| Compound | Symmetry | Case | Theory | Remark | Result | expt. |
|---|---|---|---|---|---|---|
| triclinic Na4SiO4 | P-1 | - | DFT (r2SCAN) | - | volume 13 Å³/atom | volume 12.71 Å³/atom (diffraction) |
| tetragonal Ta4Si3As5 | P-42m | - | DFT (r2SCAN) | - | volume 16 Å³/atom | - |
| Pb2ScTaO6 | R3 | - | DFT (r2SCAN) | - | energy of formation -2.6 eV/atom | - |
| KAcRh4As4 | C2/m | (201) surface | r2SCAN+rVV10 | - | surface energy 1.0 J/m2 | - |
| RbAlSi | P4/nmm | - | DFT (PBE) | - | density 2.72 g/cm³; energy above competing phases -28 meV/atom; cohesive energy 2.98 eV/atom; states at Fermi level 0.16 per eV per atom | - |
| tetragonal ZnIn2Se4 | I-4 | - | DFT (r2SCAN) | - | energy of formation -0.8 eV/atom | - |
| orthorhombic PON | P212121 | spin polarization neglected | DFT (r2SCAN) | - | density 2.77 g/cm³; cohesive energy 4.94 eV/atom | - |
| HfO2: the (−111) surface of monoclinic HfO2 with 1 C, 1 O and 2 H added, structure 10c2cc | - | - | Our DFT code (PBEsol) | - | energy from the start -3.61 eV | - |
| orthorhombic BaSrScAlPo5 | Cmc21 | - | DFT (r2SCAN) | - | volume 36 Å³/atom | - |
| trigonal ordered Ga0.4Al0.6 | P-3m1 | - | DFT (r2SCAN) | - | density 4.41 g/cm³; energy above competing phases 74 meV/atom; cohesive energy 3.22 eV/atom; states at Fermi level 0.38 per eV per atom | - |
| Ge:B,C grown at 450 °C with [B] = 10^20.21 cm⁻³ and [C] = 10^15 cm⁻³ | - | - | VASP (PBEsol with hybrid band edges) | - | log10 of the holes per cm³ 20.20; supersaturation 1.39 eV | - |
| YAlO3 | Pnma | - | G₀W₀@r2SCAN, before the exciton | - | computed band gap by G0W0, before the exciton 8.37 eV | - |
| 4H-BP (thickness 20 µm, doping 3e15 cm⁻³) | - | - | Quantum ESPRESSO (PBE) | - | breakdown voltage 956 V; peak field at breakdown 1.03 MV/cm; field at which electrons ionise 10⁴ times per cm 1.26 MV/cm; electrons' drift velocity at breakdown 0.871 10⁷ cm/s | - |
| cubic Ra2Ir | Fm-3m | - | r2SCAN+rVV10 | - | energy of formation 0.0 eV/atom | - |
| trigonal Th3BS | P3m1 | - | r2SCAN+rVV10 | - | largest atomic moment 0.14 μB; magnetisation 0.11 T; size of the spin polarisation at Fermi level 32 %; lead of parallel spins over the best other order 23 meV per magnetic atom | - |
| orthorhombic LiGaSe2 | - | - | hybrid DFT (HSE06) | - | computed band gap 3.3 eV | band gap 3.3 eV (powder, diffuse reflectance) |
| cubic CaGa2O4 | Fd-3m | - | DFT (r2SCAN) | - | net moment 0.0 μB/atom | - |
| Pt/Pd(111) surface (T = 250 °C, p = 10000 Pa) | - | - | RPBE | counted from water less hydrogen | energy of adsorbed O 1.41 eV | - |
| CsScW2O8 | P-3m1 | - | DFT (r2SCAN) | - | density 4.65 g/cm³; energy above competing phases 5 meV/atom; cohesive energy 6.32 eV/atom | - |
| KBr | Pm-3m | - | r2SCAN+U ΔSCF estimate | - | estimated depth of Eu²⁺'s 5d level below the conduction band 1.40 eV | - |
| orthorhombic YZrSi2 | Pmmn | - | DFT (r2SCAN) | - | volume 20 Å³/atom | - |
| orthorhombic CuTaS3 | Pnma | - | r2SCAN (on a learned potential's structures, which DFT didn't relax again where its forces were small, with any size correction from that potential's own relaxations) | - | migration barrier for Cu by vacancies in all three directions 1.34 eV | - |
| orthorhombic LaNiH4 | Cmcm | (110)-oriented surface, spin polarization neglected | DFT (r2SCAN) | - | surface energy 0.9 J/m2 | - |
| Cu2O, doped with 10^18.5 cm⁻³ Li, grown at 750 °C with anion share 1 and 10^0 bar of hydrogen | - | - | VASP (PBEsol with hybrid band edges) | hydrogen from H2 or its compound with the anion, whichever gives it the lower chemical potential | supersaturation -0.433 eV | - |